{"compound": "rhombohedral TiBaO3", "method": "GW (G0W0 from PBE)", "computed band-gap energy [eV]": 4.30, "experiment": "TiBaO3 (P4mm): band gap = 3.1 eV (undoped, approximate)"}
{"compound": "Sn4C3Ge", "space_group": "P3m1, #156", "system": "(11-20)-plane biaxial strain: -3.6%", "method": "r2SCAN", "computed band-gap energy [eV]": 0.00}
{"compound": "AlCu2Mo", "space_group": "P4/mmm, #123", "method": "LDA", "computed band-gap energy [eV]": 0.00}
{"compound": "ordered Ga0.5Al0.5N", "space_group": "P3m1, #156", "system": "(0001)-plane biaxial strain: +0.75%", "method": "GW (G0W0 from PBE)", "computed band-gap energy [eV]": 3.80}
{"compound": "ordered MgS0.5Se0.5", "space_group": "P4/mmm, #123", "system": "-0.75% axial strain in the [110] direction", "method": "PBEsol", "computed band-gap energy [eV]": 2.10}
{"compound": "Ga3Te2S", "space_group": "I4/mmm, #139", "system": "at a pressure of 3 GPa", "method": "r2SCAN", "computed band-gap energy [eV]": 0.00}
{"compound": "CsCu2Cl3", "space_group": "Cmcm", "system": "-0.8% biaxial strain in the (001) plane", "method": "r2SCAN", "computed band-gap energy [eV]": 2.30, "experiment": "CsCu2Cl3 (Cmcm): optical gap = 4.33 eV (film, 90 K, optical absorption)"}
{"compound": "ordered GaP0.875As0.125", "space_group": "Cm, #8", "system": "with the lattice vectors of In8P7As", "method": "HSE06", "computed band-gap energy [eV]": 0.59}